Simulation summary

CuPtF6 (P-1) / r2SCAN / formation energy -1.66 eV per atom
tetragonal Cd2CuGaTe4 (I-4) / r2SCAN+rVV10 / volume 30.6 A^3/atom
tetragonal Ca2GeN4Sn (I-42m) / r2SCAN / shear modulus G 22 GPa / E 62 GPa
cubic GaNSc3 (Pm-3m) / r2SCAN / ρ(300 K) for 8 nm × 8 nm wire (r2SCAN, SOC-corrected where applicable) 49.4 uOhm cm / r2SCAN Drude scattering time τ of electrons at 300 K, including any SOC correction 23.0 fs / electrical resistivity due to phonon scattering at 77 K in the Ziman approximation, using r2SCAN with any correction for spin-orbit interaction 1.85 uOhm cm / plasma frequency ωp (r²SCAN, with any spin-orbit correction) 3.11 eV / (1/ρ)(dρ/dT) of the phonon-limited resistivity at 300 K in r2SCAN with any SOC correction 0.418 % per K / resistivity anisotropy ρ_max/ρ_min (r2SCAN, with any spin-orbit correction) 1.00
rhombohedral Ca4CdSe5 (R3m) / r2SCAN / mass per unit volume 3.27 g/cc / ΔE vs. competing phases 263 meV per atom / cohesion energy 3.95 eV per atom
tetragonal Be4CdTe5 (I-4), temperature: 300, mass of: Cd, mass: 24.3 / Boltzmann equation in r2SCAN+rVV10, with Cd's mass set to 24.3 / off-diagonal share of the phonon thermal conductivity at 300 K from r2SCAN Boltzmann transport with one atomic species assigned a different mass 0.44 % / four-phonon scattering fraction for heat-carrying modes at 300 K from the Boltzmann transport equation with r2SCAN and an altered atomic mass for one element 10.4 % / Λ50 at 300 K (phonon BTE, r2SCAN, mass of one element changed) 129.8 nm / lattice thermal conductivity along the a axis at 300 K from the Boltzmann transport equation in r2SCAN with the atomic mass of one element changed 22.78 W/mK / κl,b (300 K, BTE, r2SCAN, mass substitution on one element) 22.78 W/mK / κph ∥ c (300 K, phonon BTE, DFT-r2SCAN, modified mass for one element) 22.29 W/mK
trigonal Ag3In2 (P-3m1) / r2SCAN / volume 21.6 A^3/atom
orthorhombic AsRu (Pnma), (0 1 1) surface plane / r2SCAN / specific surface energy 1.13 J/m^2
cubic Ag2CdMg (Fm-3m) / r2SCAN / mass per unit volume 8.00 g/cc / ΔE vs. competing phases -9 meV per atom / cohesion energy 2.28 eV per atom / N(EF) 0.26 per eV per atom
cubic N4ScTi3 (Pm-3m) / r2SCAN / volume 9.9 A^3/atom
orthorhombic Al2GaP3 (Imm2), temperature: 300, grain: 20, mass of: Ga, mass: 27.0 / Boltzmann equation in r2SCAN, with Ga's mass set to 27 / direction-averaged κL (20 nm grains, 300 K, r²SCAN phonon BTE, one element's mass changed) 12.90 W/mK
orthorhombic Ag2LiMg2 (Cmcm), (1 3 0) surface plane / r2SCAN / specific surface energy 0.90 J/m^2
trigonal AsS2Sc3 (P-3m1) / r2SCAN / formation energy -1.95 eV per atom
Ti7W8 (P42/mnm) / r2SCAN / compression modulus 210 GPa
orthorhombic InSn3Y2 (Cmmm), (1 5 1) surface plane / r2SCAN / work function φ 3.67 eV
hexagonal AlN3Ti2V2 (P63/mmc), (10-12) surface plane / r2SCAN / work function φ 3.37 eV
tetragonal Cu4GaZn3 (P4/mmm), (3 1 2) surface plane / r2SCAN / work function φ 4.47 eV
monoclinic Ca5O6Sr (C2/m) / the Bethe-Salpeter equation (on r2SCAN's bands) / BSE-calculated electron–hole binding energy of the lowest-lying spin-singlet exciton 0.586 eV / energy of the lowest singlet exciton relative to the lowest triplet 44.6 meV / oscillator strength f of the lowest-energy bright exciton, maximized over light polarization 1.94 per nm³ / total oscillator strength per unit volume of the lowest-energy bright exciton 0.65 per nm³ / energy of the first non-dark singlet exciton relative to the lowest singlet 0.000 meV / splitting between the lowest singlet and the lowest bright exciton 0.000 meV
monoclinic Ag2CO3 / optB86b-vdW / formation energy -0.81 eV per atom; vs observed: formation enthalpy = -505.8 kJ/mol (powder, 298 K, standard thermochemical value)
trigonal N4Sc2Zr3 (P-3m1) / r2SCAN / magnetization M 0.00 Bohr magnetons per atom
rhombohedral Ba2BiLuO6 (R-3) / r2SCAN / clamped-ion dielectric permittivity ε(∞) 4.60 / lowest optical phonon frequency ω_opt(Γ) 20 cm-1 / maximum zone-center phonon frequency with LO-TO splitting 687 cm-1 / lowest polar phonon frequency 95 cm-1 / birefringence in the static limit 0.49
tetragonal Al4CeRhSi2 (P4/mmm), (1 0 1) surface plane / r2SCAN / work function φ 3.61 eV
orthorhombic CuGd4LiO8 (Cmmm) / Boltzmann equation in r2SCAN (remark: without scattering by spins) / κL,max/κL,min at 300 K (r2SCAN, BTE) 1.51 / minimum over directions of the r2SCAN lattice thermal conductivity (LTC) at 300 K 3.32 W/mK / isotropic average of the lattice thermal conductivity tensor at 300 K (Boltzmann transport, r2SCAN meta-GGA) 4.43 W/mK
monoclinic CuIn5S4Se4 (C2), temperature: 600, bands: hse06, carriers: electrons, doping: 19 / perturbation theory (r2SCAN) / electronic relative permittivity εel provided to AMSET 7.1